First-principles data

Formula  Symmetry  System  observed  Method  Remark  Result
MgNd  P4/mmm, tetragonal  -2% (001) biaxial strain  MgNd (Pm-3m): ordered moment = 2.56 μB (for Nd, give or take 0.1, at 1.6 K, by neutron diffraction, on a powder)  PBEsol  -  average DOS within approximately ±0.4 eV of the Fermi level 3.891 states/eV per atom; max. atomic spin moment ms 3.292 μ_B; E(ε) − E(0) 36.55 meV per atom; half-trace of the in-plane stress tensor (compression negative) -0.108 GPa
Ir5Co3Al8  Pmmm  -  -  PBEsol  -  average DOS within approximately ±0.4 eV of the Fermi level 0.273 states/eV per atom; spin polarization ratio near the Fermi energy 13.17 %; max. atomic spin moment ms 0.386 μ_B
Ta₅N₆  P6₃/mcm, hexagonal  -  -  LDA  doubtful  average DOS within approximately ±0.4 eV of the Fermi level 0.281 states/eV per atom
Ga6NSb5  Cm  -  -  PBE+D3  -  average DOS within approximately ±0.4 eV of the Fermi level 0.200 states/eV per atom
Mo₃ReS₈  Pmm2, orthorhombic  -1.6% (010) biaxial strain  -  LDA  -  average DOS within approximately ±0.4 eV of the Fermi level 0.239 states/eV per atom
HfTiSiGe  Pm, monoclinic  -  -  WC  -  average DOS within approximately ±0.4 eV of the Fermi level 0.522 states/eV per atom
PbSi6C7  R3m  -1.5% biaxial strain in the (0001) plane  -  PBEsol  -  average DOS within approximately ±0.4 eV of the Fermi level 0.044 states/eV per atom; E(ε) − E(0) 8.334 meV per atom; half-trace of the in-plane stress tensor (compression negative) -7.980 GPa
ZrNb₅N₆  C2/m, monoclinic  -  -  PBE  -  average DOS within approximately ±0.4 eV of the Fermi level 0.451 states/eV per atom
V₂WMoS₈  Pmm2, orthorhombic  +0.8% (010) biaxial strain  -  PBE+D3(BJ)  doubtful  average DOS within approximately ±0.4 eV of the Fermi level 0.457 states/eV per atom
Lu₄PdGe₈  Pmm2, orthorhombic  10 GPa  -  PBE  -  average DOS within approximately ±0.4 eV of the Fermi level 0.330 states/eV per atom
Ge₂GaSb₃Se₈  C222, orthorhombic  -  -  PBE  -  average DOS within approximately ±0.4 eV of the Fermi level 0.336 states/eV per atom
Zr₅CuPb₃  P6₃/mcm, hexagonal  -0.5% (10-10) biaxial strain  -  PBE  -  average DOS within approximately ±0.4 eV of the Fermi level 0.779 states/eV per atom; E(ε) − E(0) 0.717 meV per atom; half-trace of the in-plane stress tensor (compression negative) -1.046 GPa
TaNbSe₅  Pmm2, orthorhombic  -  -  PBE  -  average DOS within approximately ±0.4 eV of the Fermi level 0.468 states/eV per atom
YPd₄B  P6/mmm, hexagonal  -  -  LAK  -  average DOS within approximately ±0.4 eV of the Fermi level 0.310 states/eV per atom
Ge₂Si₅C₅  P3m1, trigonal  -  -  SCAN  -  average DOS within approximately ±0.4 eV of the Fermi level 0.201 states/eV per atom
lanthanum diantimonide  Cmce, orthorhombic  +2.4% (001) biaxial strain  -  LAK  doubtful  average DOS within approximately ±0.4 eV of the Fermi level 0.392 states/eV per atom